DFT results

| formula | space group | case | theory | result | experiment |
|---|---|---|---|---|---|
| wurtzite indium phosphide | P6_3mc | - | PBE | lowest zone-center optical phonon frequency (negative if imaginary) 53.42 cm^-1 | - |
| trigonal Cd2 S1 Se2 Te1 Zn2 | P3m1 | - | GLLB-SC | calculated band gap 1.1 eV | - |
| monoclinic C1 O4 Si1 | C2 | at 7.5 GPa | LDA | calculated band gap 4.6 eV | - |
| InAlN2 | Cm | - | PBEsol | formation energy from the elements -0.6 eV atom⁻¹ | - |
| trigonal Al6 C10 Hf3 Ti3 | P-3m1 | on the lattice of Hf3V3Al6C10 | AM05 | DOS near E_F (about ±0.4 eV) 0.120 states/eV per atom | - |
| orthorhombic O5 Ti1 W1 | Amm2 | +1.5% uniaxial strain along [001] | PBE | d_max from O to its first coordination shell 2.060 angstrom; mean strain normal to the load axis -0.336 % | - |
| hexagonal C2 Nb1 Ta1 | P-6m2 | - | LDA | theoretical density 9.704 g/cc; average nearest-neighbor distance ⟨d_NN⟩ 2.120 angstrom; a 3.672 angstrom; cell length c 4.365 angstrom; average C-site bond length (4 nearest neighbors) 2.136 angstrom | - |
| trigonal Hg6 S4 Se1 Te1 | P3m1 | - | HSE06+D3(BJ)-ATM | calculated band gap 0.0 eV | - |
| tetragonal Ge2 Pb1 Si1 | P-4m2 | -1% biaxial strain in the (001) plane | PET-MAD-S 1.6 (machine-learned potential) | mean atomic volume 26 Å³/atom | - |
| wurtzite AlN | P63mc | +3% uniaxial strain along [11-20] | r2SCAN | mean atomic volume 11 Å³/atom | unstrained AlN (P63mc): volume = 10.43 Å³/atom (diffraction) |
| monoclinic Al2 Ga3 In1 N6 | Cm | -2% biaxial strain in the (001) plane | PBE | a 11.73 angstrom; cell length b 3.174 angstrom; cell length c 7.817 angstrom; theoretical density 5.450 g/cc; average nearest-neighbor distance ⟨d_NN⟩ 1.928 angstrom; shortest Ga–neighbor distance in the first coordination shell 1.918 angstrom | - |
| Au3Zn | Pm-3m | - | PBE | c44 24.47 GPa; Poisson's ratio (Voigt–Reuss–Hill average) 0.434; polycrystalline longitudinal elastic wave velocity v_l 3.106 km/s; aggregate shear-wave velocity V_S 1.057 km/s; Debye temperature from elastic wave velocities 138.9 K | - |